First-principles data

r2SCAN+U run on lithium actinium plutonium oxide LiAcPuO₅ (space group C2/c) finished: mean atomic volume = 16 Å^3/atom
r2SCAN+U run on Cd2Mn(PO4)2 (space group P-1) finished: mean atomic volume = 13 Å^3/atom
r2SCAN run on PdCuAg₂ intermetallic (space group P4/mmm) finished: mean atomic volume = 15 Å^3/atom
r2SCAN+rVV10 run on C24H22Cl2CoN6O2 (space group P-1) finished: mean atomic volume = 10 Å^3/atom
r2SCAN run on La₄Y₅Sc₂ intermetallic (space group C2/m) finished: mean atomic volume = 34 Å^3/atom
r2SCAN run on monoclinic GdAB (space group C2) finished: mean atomic volume = 9 Å^3/atom [measured: volume 9.08 Å³/atom (diffraction)]
r2SCAN run on SrCoIn₆ intermetallic (space group P4/mmm) finished: mean atomic volume = 25 Å^3/atom
r2SCAN+rVV10 run on RbKLiI3 (space group C2/m) finished: mean atomic volume = 41 Å^3/atom
r2SCAN+rVV10 run on C₄H₁₂CuN₈ (space group P1̄) finished: mean atomic volume = 9 Å^3/atom [measured: volume 9.36 Å³/atom (293 K, diffraction)]
r2SCAN+U run on strontium cerium oxide SrCe₂O₄ (space group Pnma) finished: mean atomic volume = 16 Å^3/atom
r2SCAN run on La₅NiZn₄ intermetallic (space group P4/mmm) finished: mean atomic volume = 26 Å^3/atom
r2SCAN run on RbMn(CN)₃ (space group P2₁/c) finished: mean atomic volume = 17 Å^3/atom [measured: volume 17.48 Å³/atom (293 K, diffraction)]
r2SCAN run on Ag₂MgTeS₄ (space group Imma) finished: mean atomic volume = 20 Å^3/atom
r2SCAN+rVV10 run on barium gold antimonide BaAuSb (space group P6₃/mmc) finished: mean atomic volume = 31 Å^3/atom [measured: volume 30.23 Å³/atom (diffraction)]
r2SCAN+U run on sodium magnesium plutonium chloride NaMgPuCl₆ (space group P3̄1c) finished: mean atomic volume = 27 Å^3/atom
r2SCAN+rVV10 run on RuXeF7 (space group P21/c) finished: mean atomic volume = 16 Å^3/atom
r2SCAN+rVV10 run on cesium thallium iridium oxide Cs₂Tl₂IrO₄ (space group C2/m) finished: mean atomic volume = 22 Å^3/atom
r2SCAN run on TiPdCuSn intermetallic (space group F4̄3m) finished: mean atomic volume = 16 Å^3/atom
r2SCAN run on LaAuIn₂ intermetallic (space group Cmcm) finished: mean atomic volume = 25 Å^3/atom
r2SCAN run on Ba₃Sr₃Ca₈ intermetallic (space group C2/m) finished: mean atomic volume = 51 Å^3/atom
r2SCAN+rVV10 run on potassium yttrium bismuth telluride K₃YBi₂Te₆ (space group C2/m) finished: mean atomic volume = 36 Å^3/atom
r2SCAN run on V₃Fe₄ intermetallic (space group R3̄) finished: mean atomic volume = 12 Å^3/atom
r2SCAN+rVV10 run on Tl₄SeI₂ (space group Pbam) finished: mean atomic volume = 38 Å^3/atom
r2SCAN run on Nb₆FeCu intermetallic (space group I4/mmm) finished: mean atomic volume = 17 Å^3/atom
r2SCAN run on MgAg₄Au₂ intermetallic (space group P1) finished: mean atomic volume = 17 Å^3/atom
r2SCAN run on Mg3Ti2Al18 (space group Fd-3m) finished: mean atomic volume = 17 Å^3/atom
r2SCAN run on Y₂Cu intermetallic (space group I4/mmm) finished: mean atomic volume = 25 Å^3/atom
r2SCAN run on Ba6Au5P (space group Immm) finished: mean atomic volume = 31 Å^3/atom
r2SCAN+rVV10 run on barium scandium phosphide Ba₂ScP₂ (space group Ibam) finished: mean atomic volume = 30 Å^3/atom
r2SCAN run on La₄RuPt intermetallic (space group C2/c) finished: mean atomic volume = 32 Å^3/atom
r2SCAN run on Ba3Ir4Ge16 (space group I4/mmm) finished: mean atomic volume = 21 Å^3/atom
r2SCAN+U run on CuFeAsO₆ (space group C2/c) finished: mean atomic volume = 10 Å^3/atom